* fcc nickel: GGA-PBE mean density of states in a window of roughly ±0.2 eV centred on EF 1.648 states/eV per atom, Fermi velocity averaged over the Fermi surface 2.864 10⁵ m/s, degree of spin polarisation around EF -78.68 %, G_VRH 96.42 GPa, Hill-averaged Young's modulus 249.3 GPa, elastic stiffness coefficient c11 280.6 GPa; vs measured: shear modulus = 77 GPa (annealed), Young's modulus = 205 GPa (fcc, 288 K), C11 = 246.5 GPa (cubic, single crystal, 298 K)
* Ca2CrO6Re (space group Fm-3m, No. 225): revTPSS (remark: doubtful) mean density of states in a window of roughly ±0.2 eV centred on EF 0.227 states/eV per atom, degree of spin polarisation around EF -99.99 %, maximum spin magnetic moment on a single atom 2.360 μB
* N2VW (space group R-3m, No. 166), at a pressure of 20 GPa: LDA (remark: doubtful) mean density of states in a window of roughly ±0.2 eV centred on EF 0.721 states/eV per atom, Fermi velocity averaged over the Fermi surface 3.836 10⁵ m/s
* CRe2SiY (space group Cmcm, No. 63), uniaxial strain ∥ [001]: +1%: r²SCAN mean density of states in a window of roughly ±0.2 eV centred on EF 0.441 states/eV per atom, E_strained − E_unstrained 1.141 meV per atom, uniaxial stress σ (positive in tension) 2.258 GPa
* Sn3C2Ge (space group I-4m2), -0.75% uniaxial strain along [110]: GGA-PBE mean density of states in a window of roughly ±0.2 eV centred on EF 0.132 states/eV per atom, E_strained − E_unstrained 0.422 meV per atom, uniaxial stress σ (positive in tension) -0.723 GPa
* ordered ZnS0.5Se0.5 (space group R-3m, No. 166): GGA-PBEsol mean density of states in a window of roughly ±0.2 eV centred on EF 0.227 states/eV per atom, Fermi velocity averaged over the Fermi surface 4.092 10⁵ m/s
* Al5N3P2 (space group R-3m, No. 166): LDA mean density of states in a window of roughly ±0.2 eV centred on EF 0.197 states/eV per atom
* CIn2N (space group R-3m, No. 166): LDA mean density of states in a window of roughly ±0.2 eV centred on EF 0.407 states/eV per atom, Fermi velocity averaged over the Fermi surface 5.268 10⁵ m/s, G_VRH 80.87 GPa, Hill-averaged Young's modulus 207.0 GPa, elastic stiffness coefficient c11 268.7 GPa, elastic stiffness coefficient c12 108.2 GPa
* Ag3AlCu3Sn (space group Pm, No. 6): r²SCAN mean density of states in a window of roughly ±0.2 eV centred on EF 0.276 states/eV per atom
* Ce3Ga (space group Pm-3m), at 1.5 GPa: PBE+SOC mean density of states in a window of roughly ±0.2 eV centred on EF 2.770 states/eV per atom, Fermi velocity averaged over the Fermi surface 1.456 10⁵ m/s
* fcc Ir (space group Fm-3m): r²SCAN+rVV10 mean density of states in a window of roughly ±0.2 eV centred on EF 0.874 states/eV per atom, Fermi velocity averaged over the Fermi surface 8.234 10⁵ m/s, G_VRH 243.1 GPa, Hill-averaged Young's modulus 603.3 GPa, elastic stiffness coefficient c11 645.3 GPa, elastic stiffness coefficient c12 259.9 GPa; vs measured: shear modulus = 210 GPa (fcc, 293 K), Young's modulus = 520 GPa (fcc), C11 = 600 GPa (single crystal, 294 K), C12 = 242 GPa (single crystal, 300 K)
* Al4Co3Ni (space group R3, No. 146): r²SCAN+rVV10 mean density of states in a window of roughly ±0.2 eV centred on EF 0.708 states/eV per atom
* S4WZr (space group P2/m, No. 10), at a pressure of 1 GPa: r²SCAN+rVV10 mean density of states in a window of roughly ±0.2 eV centred on EF 0.514 states/eV per atom
* Li2AuSb (space group F-43m), +1.6% uniaxial strain along [111]: revPBE mean density of states in a window of roughly ±0.2 eV centred on EF 0.075 states/eV per atom
* SiW (space group P-6m2, No. 187): GGA-PBEsol mean density of states in a window of roughly ±0.2 eV centred on EF 0.323 states/eV per atom, Fermi velocity averaged over the Fermi surface 4.904 10⁵ m/s, ħω_p (directional average) 3.829 eV, in-plane Drude plasma frequency 3.502 eV, ħω_p,c 4.411 eV, direction-averaged ρλ 17.90 10⁻¹⁶ Ω m²
* TiZr2NbSi4 (space group Pmm2): GGA-PBE mean density of states in a window of roughly ±0.2 eV centred on EF 0.533 states/eV per atom
* CoLiSc2 (space group Fm-3m, No. 225): r²SCAN mean density of states in a window of roughly ±0.2 eV centred on EF 0.628 states/eV per atom, Fermi velocity averaged over the Fermi surface 3.887 10⁵ m/s, G_VRH 24.92 GPa, Hill-averaged Young's modulus 67.63 GPa, elastic stiffness coefficient c11 139.2 GPa, elastic stiffness coefficient c12 48.55 GPa
* Al2As2Sc2TaV (space group Pm, No. 6), at a pressure of 6 GPa: GGA-PBEsol mean density of states in a window of roughly ±0.2 eV centred on EF 0.325 states/eV per atom
* AgAlLi4Pt2 (space group R-3m, No. 166): r²SCAN mean density of states in a window of roughly ±0.2 eV centred on EF 0.253 states/eV per atom
* L10 AgAu: LDA mean density of states in a window of roughly ±0.2 eV centred on EF 0.296 states/eV per atom, Fermi velocity averaged over the Fermi surface 12.06 10⁵ m/s
* CoCu (space group R-3m, No. 166): WC mean density of states in a window of roughly ±0.2 eV centred on EF 0.955 states/eV per atom, Fermi velocity averaged over the Fermi surface 3.557 10⁵ m/s, degree of spin polarisation around EF -66.08 %, maximum spin magnetic moment on a single atom 1.669 μB
* ISbW (space group P-6m2, No. 187): optB88-vdW mean density of states in a window of roughly ±0.2 eV centred on EF 0.927 states/eV per atom
* MoNb3 (space group Fm-3m, No. 225): GGA-PBEsol mean density of states in a window of roughly ±0.2 eV centred on EF 1.035 states/eV per atom, Fermi velocity averaged over the Fermi surface 5.910 10⁵ m/s
* B2 AlPd (space group Pm-3m, No. 221): r²SCAN mean density of states in a window of roughly ±0.2 eV centred on EF 0.299 states/eV per atom, Fermi velocity averaged over the Fermi surface 10.42 10⁵ m/s, melting point 1776 K; vs measured: melting point = 1918 K